Computed values

| compound | symmetry | system | theory | result | expt. |
|---|---|---|---|---|---|
| orthorhombic TiWMoHfO8 | Pmmm, no. 47 | (100) biaxial strain, ε = -1% | PBE | lattice constant a 3.043 Å; lattice constant b 6.682 Å; lattice constant c 6.847 Å; density 7.564 g/cm³; mean distance to the nearest neighbour 2.014 Å; shortest distance from Mo to its first shell of neighbours 2.049 Å | - |
| orthorhombic Nb4Ta4SiCN4 | C222, no. 21 | (001) biaxial strain, ε = -1.5% | PBEsol | lattice constant a 6.212 Å; lattice constant b 8.721 Å; lattice constant c 6.491 Å; density 11.25 g/cm³; mean distance to the nearest neighbour 2.121 Å; shortest distance from C to its first shell of neighbours 2.096 Å | - |
| tetragonal HfGeO4 | P-42_1m, no. 113 | - | PBEsol | lattice constant a 4.614 Å; lattice constant c 6.130 Å; density 8.018 g/cm³; mean distance to the nearest neighbour 1.934 Å; shortest distance from Hf to its first shell of neighbours 2.047 Å; longest distance from Hf to its first shell of neighbours 2.087 Å | - |
| NaPO3 | R-3c | +3% biaxial strain in the (0001) plane | r2SCAN | lattice constant a 5.500 Å; lattice constant c 15.79 Å; density 2.456 g/cm³; mean distance to the nearest neighbour 1.669 Å; shortest distance from P to its first shell of neighbours 1.481 Å; longest distance from P to its first shell of neighbours 1.481 Å | unstrained NaPO3 (phase not stated): density 2.48 g/cm³ (288 to 298 K) |
| Ca6SnGeO2 | P4/mmm | -1.2% biaxial strain in the (001) plane | PBEsol | lattice constant a 6.601 Å; lattice constant c 4.748 Å; density 3.723 g/cm³; mean distance to the nearest neighbour 2.535 Å; shortest distance from Ge to its first shell of neighbours 3.300 Å; longest distance from Ge to its first shell of neighbours 3.307 Å | - |
| tetragonal NbTaLi2O6 | P4/m, no. 83 | - | PBE | lattice constant a 5.420 Å; lattice constant c 3.940 Å; density 5.506 g/cm³; mean distance to the nearest neighbour 2.064 Å; shortest distance from Ta to its first shell of neighbours 1.970 Å; longest distance from Ta to its first shell of neighbours 1.995 Å | - |
| paraelectric NbLiO3 | - | under an applied pressure of 6 GPa | PBEsol | lattice constant a 5.122 Å; lattice constant c 13.49 Å; density 4.808 g/cm³; mean distance to the nearest neighbour 1.923 Å; shortest distance from Li to its first shell of neighbours 1.912 Å; longest distance from Li to its first shell of neighbours 1.912 Å | NbLiO3 (R-3c) at ambient pressure: a = 5.138, c = 13.499 Å (diffraction); NbLiO3 (R3c) at ambient pressure: density 4.7 g/cm³ (single crystal, Li-deficient) |
| trigonal BaSi2 | P-3m1 | - | PBEsol | lattice constant a 4.048 Å; lattice constant c 5.207 Å; density 4.348 g/cm³; mean distance to the nearest neighbour 2.702 Å; shortest distance from Ba to its first shell of neighbours 3.283 Å; longest distance from Ba to its first shell of neighbours 3.283 Å | a = 4.065, c = 5.347 Å (polycrystal, powder XRD), density 4.26 g/cm³ (high-pressure form, EuGe2 type) |
| monoclinic GaTi2SeS2 | C2, no. 5 | uniaxially strained by -1.2% along [010] | PBEsol | lattice constant a 7.509 Å; lattice constant b 5.861 Å; lattice constant c 4.658 Å; density 5.289 g/cm³; mean distance to the nearest neighbour 2.470 Å; shortest distance from Ga to its first shell of neighbours 2.466 Å | - |
| monoclinic Al2Ga3ScN6 | Cm, no. 8 | uniaxially strained by +0.75% along [100] | PBE | lattice constant a 11.90 Å; lattice constant b 3.229 Å; lattice constant c 7.669 Å; density 4.566 g/cm³; mean distance to the nearest neighbour 1.941 Å; shortest distance from Ga to its first shell of neighbours 1.952 Å | - |
| rhombohedral NiCo3Si4 | R3, no. 146 | (0001) biaxial strain, ε = -1.5% | PBE | lattice constant a 6.183 Å; lattice constant c 7.819 Å; density 6.694 g/cm³; mean distance to the nearest neighbour 2.307 Å; shortest distance from Ni to its first shell of neighbours 2.325 Å; longest distance from Ni to its first shell of neighbours 2.724 Å | - |
| monoclinic ordered WS1.5Se0.5 | Pm, no. 6 | - | PBE+D3(BJ) | lattice constant a 5.515 Å; lattice constant b 3.187 Å; lattice constant c 6.401 Å; density 8.359 g/cm³; mean distance to the nearest neighbour 2.428 Å; β of the conventional cell 106.6 ° | - |
| orthorhombic ordered TiGe0.5Si1.5 | C222, no. 21 | uniaxially strained by -0.75% along [001] | r2SCAN | lattice constant a 4.853 Å; lattice constant b 8.343 Å; lattice constant c 8.526 Å; density 4.862 g/cm³; mean distance to the nearest neighbour 2.523 Å; shortest distance from Ti to its first shell of neighbours 2.532 Å | - |
| orthorhombic ordered Zr0.5Ti0.5Si | Pmn2_1, no. 31 | (001) biaxial strain, ε = -4.5% | PBE | lattice constant a 3.560 Å; lattice constant b 6.467 Å; lattice constant c 5.318 Å; density 5.297 g/cm³; mean distance to the nearest neighbour 2.475 Å; shortest distance from Si to its first shell of neighbours 2.379 Å | - |
| FeCoPtNi | Pmmm | +1.5% biaxial strain in the (001) plane | PBE | lattice constant a 3.699 Å; lattice constant b 3.717 Å; lattice constant c 3.680 Å; density 12.09 g/cm³; mean distance to the nearest neighbour 2.609 Å; shortest distance from Ni to its first shell of neighbours 2.609 Å | - |
| monoclinic VTiHf2O8 | Pm, no. 6 | (010) biaxial strain, ε = +1.5% | PBEsol | lattice constant a 6.269 Å; lattice constant b 3.796 Å; lattice constant c 9.378 Å; density 4.347 g/cm³; mean distance to the nearest neighbour 1.881 Å; shortest distance from Hf to its first shell of neighbours 1.923 Å | - |